{"compound": "TaSnSSe3", "space_group": "Pm", "system": "two-dimensional (2D) nanosheet, 2-layer slab", "method": "optPBE-vdW", "D(E) averaged from about 0.2 eV below to about 0.2 eV above EF [states/eV per atom]": 0.388}
{"compound": "Sb5Se5S2", "space_group": "C2/m", "system": "(100) surface plane, 6.6 Å thick film", "method": "HSEsol", "remark": "doubtful: it includes the strain energy of another functional's geometry", "specific surface energy [J m⁻²]": 0.34}
{"compound": "Hf2PdAl3", "space_group": "P6_3/mmc", "system": "neutral Hf vacancy, relative to the pure elements, supercell of 36 atoms", "method": "vdW-DF2", "remark": "doubtful: it includes the strain energy of another functional's geometry", "formation enthalpy [eV]": 1.56}
{"compound": "Sr2TeI2", "space_group": "P-3m1", "system": "Cl atom occupying a Te lattice site, 1-in-7 replacement", "method": "PET-OMat-S+D3(BJ) (machine-learned potential)", "energy of substitution [eV]": -0.56}
{"compound": "MnIn2SnO6", "space_group": "R-3", "system": "neutral Sn-on-In antisite defect, 30-site supercell", "method": "GGA-PBEsol", "remark": "not the ground state", "D(E) averaged from about 0.4 eV below to about 0.4 eV above EF [states/eV per atom]": 0.076, "spin polarization around the Fermi energy [%]": 15.29, "total spin magnetic moment of the cell [Bohr magnetons]": 14.86, "maximum site-projected spin moment [Bohr magnetons]": 4.214}
{"compound": "KCuO2", "system": "(100)-oriented film, thickness ≈ 9 Å", "method": "HSE06 hybrid DFT", "VBM depth below vacuum [eV]": 4.97}
{"compound": "Mn2CoGe", "space_group": "P4/mmm", "system": "As atom occupying a Ge lattice site, 1-in-8 replacement", "method": "GGA-PBEsol", "a-axis lattice constant [Å]": 3.572, "lattice parameter c [Å]": 3.618, "average of the 12 shortest interatomic distances from the doping site [Å]": 2.539, "volume change per atom [%]": -0.098}
{"compound": "V3Se2", "space_group": "I4/mmm", "method": "r2SCAN+D3(BJ)", "theoretical band gap [eV]": 0.00}
{"compound": "rock-salt TaC", "method": "HSE12", "D(E) averaged from about 0.4 eV below to about 0.4 eV above EF [states/eV per atom]": 0.254}
{"compound": "LuAgTe2", "space_group": "P-42_1m", "system": "(001) surface plane, 9.2 Å thick film", "method": "HSE06 hybrid DFT", "theoretical Eg (direct) [eV]": 2.583}
{"compound": "Rb2VCl4Br2", "space_group": "I4/mmm", "method": "GGA-PBEsol", "lowest zone-center optical phonon frequency (negative if imaginary) [cm⁻¹]": 30.02}
{"compound": "VFeIrRh", "space_group": "I-4m2", "system": "neutral Ir vacancy, 32-site supercell", "method": "GGA-PBEsol", "remark": "doubtful", "average nearest-neighbor outward relaxation at the defect site [Å]": -0.029, "maximum host-atom displacement [Å]": 0.046}
{"compound": "BeCN2", "space_group": "I-4m2", "system": "(100) surface plane, 8.9 Å thick film", "method": "HISS", "theoretical band gap [eV]": 6.02}
{"compound": "α-BiI", "system": "Sn atom occupying a Bi lattice site (site 2 of 4), dopant: Sn, 6.25%", "method": "DFT-LDA", "remark": "doubtful: the moment doesn't fit the electron count, so bands are partly filled on this k-mesh", "total spin magnetic moment of the cell [Bohr magnetons]": 0.571, "maximum site-projected spin moment [Bohr magnetons]": 0.240}
{"compound": "Ir3Ga2Al", "space_group": "P4/mmm", "system": "Si atom occupying a Ga lattice site, 1-in-8 replacement", "method": "HSE06 hybrid DFT", "energy of substitution [eV]": 0.34}
{"compound": "Na3TlI4", "space_group": "Cmmm", "system": "Te substituting for I (next to 5 Na and 1 Tl), 6.25% Te", "method": "DFT-LDA", "theoretical widest band gap in the vicinity of the Fermi level [eV]": 2.465, "theoretical energy separation between the highest filled and lowest empty states [eV]": 0.174}
{"compound": "Ba3LaO4", "space_group": "C2/m", "method": "HISS", "D(E) averaged from about 0.2 eV below to about 0.2 eV above EF [states/eV per atom]": 0.207}
{"compound": "WMoS2Se2", "space_group": "P-6m2", "system": "neutral Mo-on-W antisite defect (next to 6 S), 36-site supercell", "method": "B3LYP", "theoretical widest band gap in the vicinity of the Fermi level [eV]": 1.260, "theoretical energy separation between the highest filled and lowest empty states [eV]": 1.260, "experimental value": "WMoS2Se2 (alloy, P63/mmc): optical gap = 1.74 eV (nanostructure, UV-Vis absorbance)"}
{"compound": "NbRu5Al4", "space_group": "P4/mmm", "system": "(110) surface plane, 4.3 Å thick film", "method": "r2SCAN meta-GGA", "specific surface energy [J m⁻²]": 2.52}
{"compound": "Sc4PSe2S", "space_group": "P2/m", "system": "Te atom occupying a S lattice site, 1-in-4 replacement", "method": "HSE06 hybrid DFT", "energy of substitution [eV]": 2.07}
{"compound": "Mg14CrGa", "space_group": "P-6m2", "method": "v2-sregTM", "D(E) averaged from about 0.4 eV below to about 0.4 eV above EF [states/eV per atom]": 0.388, "spin polarization around the Fermi energy [%]": -7.70, "maximum site-projected spin moment [Bohr magnetons]": 3.817}
{"compound": "Li4IrO5", "space_group": "I4/m", "system": "(001) surface plane, 7.8 Å thick film", "method": "r2SCAN meta-GGA", "specific surface energy [J m⁻²]": 0.87}
{"compound": "Li2Cu2TeO6", "space_group": "C2/m", "method": "r2SCAN meta-GGA", "a-axis lattice constant [Å]": 5.686, "lattice parameter b [Å]": 8.591, "lattice parameter c [Å]": 5.356}
{"compound": "MgH2OCl2", "space_group": "Pnma", "system": "(100) surface plane, 13.2 Å thick film", "method": "HSE06 hybrid DFT", "theoretical band gap [eV]": 6.23}
{"compound": "Au3SbBi2", "system": "(100)-oriented film, approximately 14 Å in thickness, {11-20}-oriented with respect to the parent hexagonal axes", "method": "v2-sregTM", "vacuum work function [eV]": 4.23}
{"compound": "Sr3Ga4", "space_group": "Immm", "system": "(100) surface plane, 8.6 Å thick film", "method": "r2SCAN meta-GGA", "specific surface energy [J m⁻²]": 0.82}
{"compound": "RbCrSnSe4", "space_group": "Pm", "system": "Bi atom occupying a Sn lattice site, 1-in-4 replacement", "method": "r2SCAN meta-GGA", "total spin magnetic moment of the cell [Bohr magnetons]": 11, "maximum site-projected spin moment [Bohr magnetons]": 3.007}
{"compound": "Sc3CuAl2", "space_group": "P4/mmm", "system": "(101) surface plane, 9.2 Å thick film", "method": "HSE06 hybrid DFT", "D(E) averaged from about 0.2 eV below to about 0.2 eV above EF [states/eV per atom]": 0.457}
{"compound": "YAu", "system": "(100)-oriented film, thickness ≈ 11 Å, Co substituted for the outermost Au", "method": "DFT-LDA", "D(E) averaged from about 0.2 eV below to about 0.2 eV above EF [states/eV per atom]": 0.820, "spin polarization around the Fermi energy [%]": -8.69, "maximum site-projected spin moment [Bohr magnetons]": 0.838}
{"compound": "Zr5VRu4", "space_group": "P4/mmm", "system": "(110) surface, 9.1 Å film", "method": "HSE06 hybrid DFT", "net spin moment [μ_B/atom]": 0.24}
{"compound": "Zr3SnN", "space_group": "Cmcm", "system": "(100) surface, 6.9 Å film", "method": "r2SCAN+rVV10", "specific surface energy [J m⁻²]": 2.16}
{"compound": "Ni2Ge3O8", "space_group": "C2/m", "system": "(100) surface plane, 9.4 Å thick film", "method": "r2SCAN meta-GGA", "electron affinity (EA) [eV]": 3.74}